GaAgTe4 (P2/m), at 1 GPa | r²SCAN | volume 27.5 Å³ per atom
LuCoPO (P4/nmm), -1.5% biaxial strain in the (001) plane | r²SCAN | volume 13.6 Å³ per atom
monoclinic P₂Se (P2₁/m, no. 11), (001) plane strained biaxially by +0.75% | HSE06+D3(BJ) | volume 19.7 Å³ per atom
orthorhombic Cu₂MnZrSe₄ (Fmm2, no. 42) | PBEsol | volume 22.7 Å³ per atom
MgTe (F-43m), +1.2% uniaxial strain along [110] | vdW-DF | volume 35.8 Å³ per atom; vs measured: unstrained MgTe (P63mc): volume = 33.00 Å³/atom (diffraction)
Sc3AgIn2 (P4/mmm) | HSE06 | volume 21.7 Å³ per atom
orthorhombic LaLuPt₂ (Amm2, no. 38) | BEEF-vdW | volume 23.8 Å³ per atom
trigonal MgCdSSe (P3m1, no. 156), P = 1.5 GPa | PBEsol | volume 24.7 Å³ per atom
rhombohedral SrCdC₂N₄ (R3̄m, no. 166), SL with (m, n) = (2, 2) | PET-OMat-S (machine-learned potential) | volume 15.6 Å³ per atom
tetragonal ordered In₀.₅Al₀.₅P (P4̄m2, no. 115), P = 1 GPa | HSE06 | volume 22.7 Å³ per atom
orthorhombic Rh₂PtCu₃ (Amm2, no. 38) | HSE06 | volume 13.1 Å³ per atom
orthorhombic ruthenium (Ru) (Cmcm, no. 63) | SevenNet-0 (machine-learned potential) | volume 14.0 Å³ per atom; vs measured: Ru (P63/mmc): volume = 13.57 Å³/atom (diffraction)
H5NBr2 (Imm2), at 2 GPa | rVV10 | volume 14.3 Å³ per atom
orthorhombic Ta₂NbTiN₄ (Pmm2, no. 25) | HSEsol | volume 10.2 Å³ per atom
tetragonal ZrTaSi (I4/mmm, no. 139) | r2SCAN+SOC | volume 18.1 Å³ per atom
tetragonal CaAu₂Si₂ (I4/mmm, no. 139) | MACE-MPA-0 (machine-learned potential) | volume 19.4 Å³ per atom; vs measured: volume = 18.70 Å³/atom (diffraction)